First-principles data

(100) VSnO4 surface (I4_1md, #109), slab thickness = 9.8 Å / r2SCAN / magnetic moment 0.17 Bohr magnetons per atom
VWMo2Si8 (Cmm2), (010) surface, 11.7 Å film / r2SCAN+rVV10+SOC / work function 4.55 eV
In4GaAl2As7 (P1), neutral Al-on-As antisite (site 7 of 7), 28-atom cell, from the pure elements / PBEsol (remark: doubtful) / formation energy 2.80 eV
Ba2SeTe (R-3m), (11-20) surface, 14.3 Å film / PBEsol / valence band maximum below the vacuum level 3.97 eV
Rh3AuZn4 (Pmmm, #47), substitutional Ni impurity at the Zn site (next to 4 Au and 4 Rh), substituted fraction x = 1/16 / r2SCAN / lattice parameter a 3.099 Å / lattice parameter b 4.196 Å / length of lattice vector c 8.422 Å / mean dopant–neighbour distance over the 8 closest atoms 2.581 Å / change in average atomic volume -0.591 %
Hf2Rh2Au (P4/mbm, #127) / optB86b-vdW (remark: doubtful) / density of states N(E) averaged over approximately EF ± 0.2 eV 0.774 states/eV per atom
Hg2ZnTe3 (I-4m2, #119), substitutional P impurity at the Te site (next to 4 Hg), substituted fraction x = 1/15 / LDA (remark: doubtful: it includes the strain energy of another functional's geometry) / substitution energy 0.87 eV
Hf2GaN (R3m, #160) / HSE06 / computed bandgap energy 0.00 eV
(001) ordered PbSe0.5Te0.5 surface (I4_1/amd, #141), slab thickness = 9.4 Å / HISS / computed bandgap energy 0.86 eV [expt.: bulk PbSe0.5Te0.5 (alloy, Fm-3m): band gap 0.3 eV (300 K, optical gap)]
Ca2Ni (Pnma) / PBEsol / bulk modulus B 26 GPa
MoCuAl2 (Cmmm, #65), neutral Al antisite on the Mo site, 32-atom simulation cell, with respect to the elemental phases / PBEsol / formation energy 0.15 eV
ordered Cd0.5Hg0.5Se0.5Te0.5 (P3m1, #156) / r2SCAN / lattice parameter a 4.505 Å / length of lattice vector c 14.72 Å
(110) Sc4PdGa3 surface (P4/mmm, #123), slab thickness = 7.0 Å / PBEsol / computed bandgap energy 0.00 eV
La4Ni3Sb8 (Fmm2, #42), neutral vacant Sb site (site 2 of 3), simulation box of 30 atoms / BEEF-vdW / density of states N(E) averaged over approximately EF ± 0.4 eV 0.584 states/eV per atom
Cs4IrO4 (C2/m, #12) / HSE06 (remark: doubtful: the run may have ended in a false, metastable or unconverged electronic or spin state) / magnetic moment 0.11 Bohr magnetons per atom
Ti2TaNi2Al5 (P4/mbm), (100) surface, 4.3 Å film / HSE12s / work function 4.05 eV
TaRh5Ga4 (P4/mmm, #123) / PBEsol / bulk modulus B 224 GPa
(100) ordered InCl0.6I0.4 surface (C2/m, #12), slab thickness = 6.3 Å / HSE06 / computed Eg^dir 2.574 eV
(100) RbAu2AsS4 surface (I222, #23), slab thickness = 9.3 Å / GAM / specific surface energy 0.23 J/m²
ordered Y2Co2In0.5Ga0.5 (C2, #5) / HSE06 (remark: doubtful) / E_f -0.37 eV per atom
Mg6In8Ga (R-3, #148), neutral vacant In site (next to 1 Ga, 7 In and 5 Mg), simulation box of 30 atoms / HSE06 / density of states N(E) averaged over approximately EF ± 0.4 eV 0.362 states/eV per atom
Ti3Se4 (P63/m), Ag substituting for Ti, 1 in 12 / PBEsol+DMFT / largest long-lived d-shell local moment in the paramagnetic state 0.311 μB / largest instantaneous d-shell magnetic moment 1.598 μB
Ba6PtAs2 (P-1), Co substituting for Pt, 1 in 4 / r2SCAN / lattice parameter a 4.710 Å / lattice parameter b 9.688 Å / length of lattice vector c 10.67 Å / mean dopant–neighbour distance over the 6 closest atoms 3.071 Å / change in average atomic volume -0.358 %
Ta4FeP (P4/mcc) / r2SCAN / density of states N(E) averaged over approximately EF ± 0.4 eV 0.746 states/eV per atom
(110) Ca5PdAu4 surface (P4/mmm, #123), slab thickness = 7.5 Å / HSE06 / work function 2.87 eV
Ru3Co2 (P-3m1, #164) / HSE06 / density of states N(E) averaged over approximately EF ± 0.2 eV 0.554 states/eV per atom / spin polarisation near the Fermi level -17.67 % / maximum local spin moment 2.121 μB
(11-20) RbCrSe2 surface (P-3m1, #164), slab thickness = 3.8 Å / r2SCAN / average distance from each atom to its closest neighbor 2.568 Å / slab thickness d between the centres of the outermost atoms 3.238 Å / shortest interatomic distance 2.375 Å
RuNi4 (Immm, #71) / r2SCAN / atomic volume 11.1 A^3/atom
BaH4O3 (Pmc2_1, #26) / TASK / computed largest spacing between adjacent energy levels near the Fermi level 6.937 eV / computed electronic gap between occupied and empty levels 6.937 eV
Ac2SiBr2 (P-3m1, #164) / LDA / electron band mass 0.26 m₀
Fe11Si5 (Pm-3m, #221), substitutional Co impurity at the Fe site (next to 3 Fe and 5 Si), substituted fraction x = 1/22 / MACE-MPA-0 (machine-learned potential) / substitution energy -0.21 eV
TiSiSb, (100)-oriented film, slab thickness of about 9 Å, indexed in the ordered cell, Ti atoms nearest the surface replaced with Zr / PBEsol / work function 3.99 eV